{"formula": "D022 niobium trialuminide(100) surface", "case": "7.7 Å film", "xc": "DFT-PBEsol", "work function φ [eV]": 4.37}
{"formula": "L11 PtCo(10-10) surface", "sg": "R-3m", "case": "6.2 Å film", "xc": "DFT-PBE", "work function φ [eV]": 5.29}
{"formula": "Sr2PbSnO6", "sg": "C2/m", "xc": "PBE+D3(BJ)", "computed band-gap energy [eV]": 0.96}
{"formula": "lead tetrafluoride", "sg": "I4/mmm", "xc": "r2SCAN+D3(BJ)", "remark": "doubtful", "cell parameter along the c axis [Å]": 7.769, "measured": "a = 4.247, c = 8.028 Å"}
{"formula": "ordered Hf0.5Zr0.5SiO4", "sg": "I-4m2", "xc": "DFT (r2SCAN)", "computed widest band gap in the vicinity of the Fermi level [eV]": 5.417, "computed energy separation between the highest filled and lowest empty states [eV]": 5.417}
{"formula": "CoRh", "sg": "R-3m", "case": "nickel dopant on a rhodium site, 1 in 16", "xc": "DFT-PBE", "DOS within ~0.4 eV of E_F [states/eV per atom]": 1.382, "spin polarization P close to the Fermi level [%]": -32.66, "net spin magnetic moment per cell [μB]": 37.87, "largest on-site spin moment [μB]": 1.954}
{"formula": "ordered Sn0.5Ge0.5BrI", "sg": "P2/m", "case": "2D sheet, 3 layers", "xc": "DFT (LDA)", "electron affinity χ [eV]": 4.76}
{"formula": "ordered AlTe0.25Se0.375S0.375", "sg": "P3m1", "xc": "PET-OMat-S+D3(BJ) (machine-learned potential)", "cell volume per atom [Å^3/atom]": 24.6}
{"formula": "ordered Ga0.5Al0.5N(11-20) surface", "sg": "P3m1", "case": "9.4 Å film", "xc": "DFT-PBEsol", "electron affinity χ [eV]": 3.54}
{"formula": "InTi2C MAX phase", "case": "silver dopant on an indium site, 25% Ag", "xc": "DFT (r2SCAN)", "DOS within ~0.4 eV of E_F [states/eV per atom]": 0.455}
{"formula": "cadmium selenate", "sg": "Cmcm", "xc": "hybrid DFT (HSE06)", "computed band-gap energy [eV]": 3.56}
{"formula": "ordered Sb2Se2.5S0.5", "case": "2D sheet", "xc": "PBE0@PBE", "computed band-gap energy [eV]": 1.52}
{"formula": "AlCo2Ti(110) surface", "sg": "P4/mmm", "case": "6.2 Å film", "xc": "DFT-PBEsol", "γ_surf [J/m2]": 2.11}
{"formula": "MoSTe", "sg": "P-3m1", "case": "2D sheet, 2 layers", "xc": "HSE06@PBE", "computed band-gap energy [eV]": 1.34}
{"formula": "ordered Sb2Te2.5Se0.5", "sg": "Cm", "xc": "DFT-PBEsol", "cell volume per atom [Å^3/atom]": 30.7}
{"formula": "CoMoSi", "sg": "F-43m", "xc": "DFT-PBEsol", "DOS within ~0.2 eV of E_F [states/eV per atom]": 1.293, "mean Fermi velocity ⟨v_F⟩ [10⁵ m/s]": 1.815, "largest on-site spin moment [μB]": 0.441}
{"formula": "Sr3P4", "sg": "Fdd2", "case": "(010) surface, 8.6 Å film", "xc": "DFT-PBE", "electron affinity χ [eV]": 2.12}
{"formula": "GeSi5", "sg": "Imm2", "case": "neutral silicon antisite on the germanium site, 30-atom cell, Si-rich", "xc": "DFT-PBE", "remark": "doubtful: it includes the strain energy of another functional's geometry", "formation energy E_f [eV]": -0.01}
{"formula": "ordered Mg0.5Zn0.5O", "sg": "R-3m", "case": "neutral vacancy on the oxygen sublattice, 28-atom cell, from the pure elements", "xc": "SevenNet-0 (machine-learned potential)", "formation energy E_f [eV]": 5.66}
{"formula": "cobalt diphosphide(010) surface", "sg": "P21/c", "case": "5.5 Å film", "xc": "DFT-PBE", "γ_surf [J/m2]": 1.49}
{"formula": "PbSiCSn", "sg": "Pmm2", "case": "sheet, 3 layers", "xc": "rev-vdW-DF2", "remark": "doubtful", "work function φ [eV]": 4.54}
{"formula": "HCdOCl", "sg": "P63mc", "case": "P substituting for O, 1 in 8", "xc": "DFT (r2SCAN)", "remark": "doubtful", "largest on-site spin moment [μB]": 0.066}
{"formula": "Ni3CoMoSi7", "sg": "R3m", "case": "neutral cobalt self-interstitial, 36-atom cell", "xc": "DFT-PBEsol", "DOS within ~0.4 eV of E_F [states/eV per atom]": 0.400}
{"formula": "CdBaPF", "sg": "P4/nmm", "xc": "DFT-PBEsol", "lattice parameter along the a axis [Å]": 4.304, "cell parameter along the c axis [Å]": 9.402, "measured": "a = 4.33 Å (powder)"}
{"formula": "ordered Na0.5Li0.5AlSe2(100) surface", "sg": "C2221", "case": "9.1 Å film", "xc": "PBEsol+D3", "remark": "doubtful: it includes the strain energy of another functional's geometry", "γ_surf [J/m2]": 1.13}
{"formula": "O1-NiO2", "sg": "P-3m1", "case": "sheet, 1 layer", "xc": "HSEsol", "electron affinity χ [eV]": 6.95}
{"formula": "Ga3AsSb2", "sg": "I-4m2", "case": "(100) surface, 6.3 Å film", "xc": "rSCAN", "ionization potential [eV]": 4.83}
{"formula": "Sn2GeSiO8", "sg": "Pm", "xc": "DFT-PBEsol", "static dielectric constant ε_0": 13.6}
{"formula": "Sn2GeSb6Se6Te6", "case": "sheet", "xc": "DFT-PBE", "electron effective mass [m_e]": 0.10}
{"formula": "Nb2CSn MAX phase", "sg": "P63/mmc", "case": "O substituting for C, 25% O", "xc": "DFT-PBE", "DOS within ~0.4 eV of E_F [states/eV per atom]": 0.505}
{"formula": "PbSiC2", "sg": "R3m", "case": "bismuth dopant on a lead site, under -1% of biaxial strain in the (0001) plane (on the ordered crystal's own axes), 14.3% Bi", "xc": "DFT-PBE", "computed widest band gap in the vicinity of the Fermi level [eV]": 0.235, "computed energy separation between the highest filled and lowest empty states [eV]": 0.000}
{"formula": "alpha-cristobalite silica(001) surface", "sg": "P43212", "case": "8.8 Å film", "xc": "DFT-PBEsol", "average nearest-neighbor distance ⟨d_NN⟩ [Å]": 1.592, "separation of the film's two opposite outermost atomic planes [Å]": 7.909, "separation of the closest pair of atoms [Å]": 1.524}